| compound | space group | case | theory | mean atomic volume [A^3/atom] | lab value |
|---|---|---|---|---|---|
| B1 magnesium monoxide | - | (111) in-plane biaxial strain of +1.5% | rigid-ion Morse (force field) | 9.7 | unstrained MgO (Fm-3m): volume = 9.33 Å³/atom (298 K, diffraction) |
| InB7N8 | Cmm2, #35 | - | rev-vdW-DF2 | 9.8 | - |
| Ga4AlAs5 | I-4 | - | MACE-MPA-0 (machine-learned potential) | 23.6 | - |
| scandium(III) nitride | P63/mmc, #194 | - | SCAN | 13.3 | ScN (Fm-3m): volume = 11.46 Å³/atom (diffraction) |
| SnGe4SSe4 | C2/m | - | PBEsol | 21.9 | - |
| TaVO5 | I4mm | - | PET-OMAD-S (machine-learned potential) | 16.9 | TaVO5 (Pnma): volume = 16.19 Å³/atom (diffraction) |
| Ti2SnSiO8 | Pmmm | at 8 GPa | rigid-ion Morse (force field) | 10.0 | - |
| Hg6ZnSeTe6 | R3m | - | optB88-vdW | 34.7 | - |